First-principles data

rVV10 predicts that Rh3 Th7 (space group P63mc) has a net magnetic moment μ of 0.00 μ_B/atom.

PBE+D3 predicts that Li1 O8 W2 Yb1 (space group P2/c) has a net magnetic moment μ of 0.08 μ_B/atom.

B3LYP predicts that rutile-type MnF2 (remark: in its own antiferromagnetic order) has a net magnetic moment μ of 0.00 μ_B/atom.

vdW-DF2 predicts that Gd5 Si3 (space group P63/mcm) has a net magnetic moment μ of 4.51 μ_B/atom.

BEEF-vdW predicts that Cr1 Sb2 (space group Pnnm) (remark: in its own antiferromagnetic order) has a net magnetic moment μ of 0.00 μ_B/atom. Experimentally, Cr1 Sb2 (I4/mcm) has a saturation moment per atom of 0.4 μB (saturation moment).

LDA predicts that pyrite FeS2 (space group Pa-3) has a net magnetic moment μ of 0.00 μ_B/atom.

vdW-DF-cx predicts that corundum-type Ti2O3 (space group R-3c) has a net magnetic moment μ of 0.00 μ_B/atom.

r²SCAN+D3 gives HoFeO3 (space group Pnma) (remark: in its own antiferromagnetic order; 4f moments left out) a net magnetic moment μ of 0.00 μ_B/atom. Experiment gives it a saturation moment per atom of 0.0082 μB (orthoferrite, in a saturating field, weak ferromagnetic moment of canted antiferromagnet).

r²SCAN gives Cu12Sb4S13 tetrahedrite a net magnetic moment μ of 0.00 μ_B/atom.

RPBE predicts that ordered scheelite-type Bi3FeMo2O12 (remark: in its own antiferromagnetic order) has a net magnetic moment μ of 0.00 μ_B/atom.

r²SCAN+D3 gives rutile-type CrO2 a net magnetic moment μ of 0.67 μ_B/atom. In experiments on CrO2 (P42/mnm), the saturation moment per atom is 0.69 μB (rutile).

rev-vdW-DF2 predicts that Cr2GeC MAX phase (remark: in its own antiferromagnetic order) has a net magnetic moment μ of 0.00 μ_B/atom.